{"formula": "W3Fe5", "sg": "P4/mmm", "xc": "MACE-MPA-0 (machine-learned potential)", "minimum optical phonon frequency ω_min at the Γ point (imaginary modes negative) [1/cm]": 65.15}
{"formula": "Al4As3N", "sg": "Amm2, No. 38", "case": "+3% biaxial strain in (010), no Poisson relaxation", "xc": "PBEsol", "remark": "doubtful: the average over energy may be far from the value at the Fermi level itself, and can even change the other way", "DOS within ~0.2 eV of E_F [states/eV per atom]": 0.140}
{"formula": "AgAuHf", "sg": "I4mm, No. 107", "xc": "PET-OMat-S (machine-learned potential)", "volume [Å³ per atom]": 19}
{"formula": "ordered In0.5Ga0.5S0.5Se0.5", "sg": "P63mc, No. 186", "case": "applied [1-100]–[0001] shear of +2.25%", "xc": "HISS", "calculated energy gap [eV]": 2.0}
{"formula": "Ba3Bi2O8", "sg": "R-3m", "xc": "r²SCAN", "ΔH_f [eV atom⁻¹]": -1.9}
{"formula": "LiNbO3-type MgO3Ti", "sg": "R3c, No. 161", "case": "(10-10) plane strained biaxially by -1%", "xc": "rigid-ion Morse (force field)", "volume [Å³ per atom]": 10, "measured": "unstrained MgO3Ti (R-3): volume = 10.26 Å³/atom (diffraction)"}
{"formula": "BiGa2InP2", "sg": "Cm, No. 8", "xc": "LAK", "calculated E_g^dir [eV]": 0.228}
{"formula": "C2PTa3", "sg": "P63/mmc, No. 194", "xc": "PET-MAD-S 1.6 (machine-learned potential)", "volume [Å³ per atom]": 13}